First-principles data

At the r2SCAN level, Hf3NiPd2Al3 (P-62m) shows a shear modulus of 77.9 GPa, a Young's modulus of 200 GPa, a Poisson's ratio of 0.29, a ρ of 9.82 g/cm^3, a bulk modulus −V(∂P/∂V) of 156 GPa and a Ranganathan–Ostoja-Starzewski anisotropy index of 0.55.

According to r2SCAN, SrRhAl3 (P4/nmm) has a closest Rh–Al contact distance of 2.58 Å, a nearest-neighbour Al–Al distance of 2.71 Å and a closest Sr–Al contact distance of 3.25 Å.

According to r2SCAN, MnFe3 (P63/mmc) has a volume dependence of the magnetic moment, ∂ln m/∂ln V of 0.96 and a bulk modulus −V(∂P/∂V) of 118 GPa.

According to r2SCAN, KGdO2 (R-3m) has a largest magnetic moment from the spin density integrated over an atomic sphere of 6.86 μ_B.

At the HSE06 level, CoV2O6 (P21/c) shows a maximum magnitude of the atomic-sphere moment μ(Co) of 2.58 μ_B. Experiment gives CoV2O6 (C2/m) an ordered moment of 4.77 μB (for Co, including a large orbital part, at 4 K, by neutron diffraction, on a powder).

At the r2SCAN level, Mg12ZnIn3 (P4/mmm) shows a CIELAB lightness L* of 93, an a* value of 3, a CIELAB b* (+ yellow, − blue) of -1 and a chroma C* of 3.

At the HSE06 level, SnO (tin(II) oxide) (Pmn21) shows a calculated E_g^dir of 2.77 eV, a calculated E_gap with SO coupling of 2.00 eV and a calculated spin-orbit-corrected direct band-gap energy of 2.69 eV. In the lab, SnO (P4/nmm) shows a smallest direct gap of 2.5 eV and a band gap of 0.7 eV.

According to r2SCAN+U, VO2 (Imm2) has a closest V–O contact distance of 1.68 Å.